Calculated properties

At the GGA-PBE level, monoclinic PtNi7Si8 (platinum nickel silicide) (Cm, no. 8) (uniaxial [010] strain of +1.5%) shows a computed band gap Eg of 0.00 eV.
According to GGA-PBEsol, hexagonal ZrBeSi (zirconium beryllium silicide) (P63/mmc, no. 194) (-1% (11-20) biaxial strain) has a unit-cell parameter a of 3.689 Å, a unit-cell parameter c of 7.081 Å, a ρ of 5.071 g/cm^3, a mean nearest-neighbour distance of 2.340 Å, a shortest Zr–X distance (X in the first shell) of 2.755 Å and a longest Zr–neighbour distance in the first coordination sphere of 2.785 Å. When unstrained ZrBeSi (filled NiAs type, P63/mmc) is measured, a = 3.71, c = 7.19 Å (X-ray diffraction) and the density is 4.95 g/cm³ (X-ray diffraction).
At the GGA-PBEsol level, La2O3 (P6/mmm) (started as P321) shows an average volume per atom of 22.3 Å^3/atom. As measured, La2O3 (Ia-3) has a volume of 18.62 Å³/atom (diffraction).
At the PET-MAD-S 1.6+D3(BJ) (machine-learned potential) level, orthorhombic stannous oxide (Pmn21, no. 31) (+5.4% shear deformation between [001] and [100]) shows an E(ε) − E(0) of 4.634 meV per atom and a shear stress of 1.454 GPa.